r2SCAN gives NpAl3 intermetallic [Pm-3m, no. 221] (uniaxial strain ∥ [110]: +1.5%) (remark: not the ground state) a total magnetic moment per atom of 0.90 μ_B/atom.
v2-sregTM gives the barium manganese arsenide BaMnAs [P4/nmm, no. 129] (same cell size and shape as BaMnP) a total magnetic moment per atom of 0.62 μ_B/atom.
HSE06 predicts that CoAu4Cu3 intermetallic [Pmmm, no. 47] (remark: doubtful: the cell isn't fully relaxed) has a total magnetic moment per atom of 0.28 μ_B/atom.
r2SCAN+rVV10 predicts that MnPb4Se2Te3 [I4mm, no. 107] (+2.4% equibiaxial strain in (001)) (remark: not the ground state) has a total magnetic moment per atom of 0.50 μ_B/atom.
r2SCAN gives the lead vanadium oxide Pb2V3O8 [C2/m, no. 12] a total magnetic moment per atom of 0.23 μ_B/atom.
PBEsol predicts that Mn3Cu5 intermetallic [P2/m, no. 10] (same cell size and shape as Mn3Pd5) has a total magnetic moment per atom of 0.00 μ_B/atom.
WC gives Pd2MnGa intermetallic [Fm-3m, no. 225] (external pressure of 5 GPa) a total magnetic moment per atom of 1.04 μ_B/atom.
r2SCAN+D3(BJ) predicts that OsF6 [P-31m] has a total magnetic moment per atom of 0.29 μ_B/atom.
optB88-vdW predicts that NiPbC2O6 [R-3m, no. 166] has a total magnetic moment per atom of 0.20 μ_B/atom.
rev-vdW-DF2 predicts that the manganese nickel oxide Mn2NiO8 [P-3, no. 147] (120° spiral spin structure) has a total magnetic moment per atom of 0.00 μ_B/atom.
PBEsol predicts that Mn2Sn [P-62m] (spins ferromagnetic) has a total magnetic moment per atom of 2.07 μ_B/atom. In experiments on Mn2Sn (P63/mmc), the saturation moment per atom is 0.9 μB.
PBEsol gives Ti5TaCo6 intermetallic [Cmmm, no. 65] (remark: doubtful: two programs disagree under PBEsol) a total magnetic moment per atom of 0.36 μ_B/atom.
r2SCAN gives Cr3Fe2Ni2 intermetallic [Imm2, no. 44] (external pressure of 15 GPa) (remark: doubtful) a total magnetic moment per atom of 0.56 μ_B/atom.
HSEsol predicts that CuNi5Zn2 intermetallic [I4/mmm, no. 139] has a total magnetic moment per atom of 0.27 μ_B/atom.
v2-sregTM gives BiNdSbO4Br [I4/mmm, no. 139] a total magnetic moment per atom of 0.37 μ_B/atom.
PBEsol predicts that RhNi6Cu5 intermetallic [Immm, no. 71] has a total magnetic moment per atom of 0.18 μ_B/atom.
PBEsol predicts that the zirconium chromium manganese oxide ZrCr2MnO8 [Cm, no. 8] (same cell size and shape as TiCr2MnO8) has a total magnetic moment per atom of 0.58 μ_B/atom.
PBEsol gives CoFe8Pt3 intermetallic [P2/m, no. 10] a total magnetic moment per atom of 1.94 μ_B/atom.
optPBE-vdW gives the strontium chromium oxide SrCrO2 [P4/mmm, no. 123] (+1% equibiaxial strain in (100)) a total magnetic moment per atom of 0.00 μ_B/atom.
PBEsol predicts that the samarium tin oxide SmSnO [P4/nmm, no. 129] (same cell size and shape as LuSnO) has a total magnetic moment per atom of 1.72 μ_B/atom.
rVV10 predicts that C12H14MnN4O14 [P-1, no. 2] (external pressure of 1 GPa) has a total magnetic moment per atom of 0.07 μ_B/atom.
optB86b-vdW predicts that the plutonium selenide PuSe2 [P4/nmm, no. 129] (+1.5% biaxial (001) strain at constant perpendicular cell length) has a total magnetic moment per atom of 1.64 μ_B/atom.
PBEsol gives the cesium lithium iron sulfide CsLiFeS2 [Cmme, no. 67] (up-up-down spin configuration) a total magnetic moment per atom of 0.27 μ_B/atom.
WC predicts that NiPt intermetallic [Amm2, no. 38] (uniaxial strain ∥ [001]: +1%) has a total magnetic moment per atom of 0.55 μ_B/atom. As measured, unstrained Ni0.5Pt0.5 (alloy, Fm-3m) has a saturation moment per atom of 0.22 μB (average moment per atom).